According to BLYP, tetragonal LaCrCl$_{2}$F$_{4}$ (I4/mmm) (spin-polarized, FM) has a volume of 24.0 Å³ per atom.
According to PBEsol, orthorhombic Al$_{3}$As$_{2}$Sb (Immm) has a density of states within about 0.2 eV of the Fermi level of 0.342 states/eV per atom.
In the lab, GdNaS2 (R-3m) shows a band gap of 3.76 eV (doped, band edge in photoluminescence excitation). At the LDA level, rhombohedral GdNaS$_{2}$ (R$\bar{3}$m) shows a calculated band gap of 1.57 eV.
According to HSEsol, rhombohedral Cu$_{2}$Se$_{3}$ (R$\bar{3}$m) has a density of states within about 0.2 eV of the Fermi level of 0.493 states/eV per atom.
At the vdW-DF-cx level, trigonal SrPbZn2O2S2 (No. 156) shows a formation energy of -1.56 eV per atom.
According to PET-OMAD-S (machine-learned potential), tetragonal In$_{2}$GaBN$_{4}$ (I$\bar{4}$2m) has a formation energy of -0.23 eV per atom.
At the PET-OMat-S (machine-learned potential) level, cubic Co$_{2}$GaGe (Fm$\bar{3}$m) shows a formation energy of -0.16 eV per atom.
According to HSE06, trigonal Cr$_{2}$MoVN$_{4}$ (P3m1) (ordered P3m1 structure with 4% unlike-atom pairs) has a calculated band gap of 0.00 eV.